Calculated properties

We ran PBEsol+DMFT on Ti3Te2 in No. 139 and found that its largest lasting magnetic moment of any d shell in the paramagnetic regime is 0.242 μ_B, its maximum instantaneous local moment of a d shell is 1.676 μ_B and its m*/m_band is 1.245. We ran GGA-PBEsol on K2SCl4Br2 in No. 87 and found that its static dielectric constant ε0 is 10.0. We ran GGA-PBEsol on ZrLa2CaO6 in No. 146 and found that its minimum optical phonon frequency ω_min at the Γ point (imaginary modes negative) is 117.0 cm⁻¹, its average high-frequency dielectric constant is 4.571, its mean long-wavelength refractive index is 2.138 and its optical birefringence (extraordinary minus ordinary) is -0.062. We ran r2SCAN+rVV10 on double perovskite WMgBa2O6 and found that its computed minimum direct energy gap is 3.320 eV. We ran DFT-LDA on Mo2N in No. 59 and found that its cell volume per atom is 11.6 Å³ per atom. As measured, Mo2N (I41/amd) has a volume of 11.76 Å³/atom (diffraction). When ZnCd2MgSe4 in No. 111 is calculated with r²SCAN, the heat of formation is -0.95 eV/atom. When Ir2VTaO8 in No. 71 (-1% biaxial strain in the (001) plane) is calculated with HISS, the magnetic moment is 0.00 μ_B/atom. When Li2SiF6 in No. 162 is calculated with r²SCAN, the directionally averaged lattice thermal conductivity κL at room temperature is 4.607 W/(m·K), the in-plane (⊥ c) lattice thermal conductivity at room temperature is 4.062 W/(m·K), the κL along the c axis at room temperature is 5.698 W/(m·K) and the average lattice thermal conductivity of the isotopically pure crystal at room temperature is 4.629 W/(m·K). We ran GGA-PBEsol on Hf2Pd3Ag in P4mm (+1% uniaxial strain along [001]) and found that its near-Fermi-level density of states (DOS, window half-width ≈ 0.2 eV) is 0.372 states/eV per atom, its ΔE vs. the undeformed cell is 1.105 meV atom⁻¹ and its axial stress under uniaxial loading (tensile positive) is 1.928 GPa. When PtCoO2 in R-3m (+1.5% shear strain between [0001] and [11-20]) is calculated with r²SCAN, the ρ(300 K) is 3.4 micro-ohm cm. In the lab, unstrained PtCoO2 (delafossite 3R, R-3m) shows a resistivity of 1.8 μΩ cm (single crystal, in the basal plane, 295 K, electrical transport). When Cd2Br3Cl3 in C2 is calculated with DSH, the computed VBM–CBM gap is 5.66 eV. When GaPSSe3 in No. 1 is calculated with HSE06+BSE, the binding energy of the first direct exciton is 0.356 eV. We ran HSE on CoRhTa in No. 194 (remark: without LO-TO splitting) and found that its ω_max(Γ) is 250 cm⁻¹. We ran r²SCAN on Na2CuBi in Cmcm and found that its lattice constant a is 9.453 Å, its b lattice parameter is 7.795 Å, its lattice parameter c is 5.553 Å, its calculated density is 5.170 g/cc and its mean NN distance is 2.897 Å. We ran r²SCAN on Sn2Cu2Ni3Co in No. 69 and found that its longest Ni bond length in the first coordination shell is 2.696 Å. We ran rVV10 on ThK2Br6 in No. 162 (remark: without LO-TO splitting) and found that its ω_max(Γ) is 170 cm⁻¹.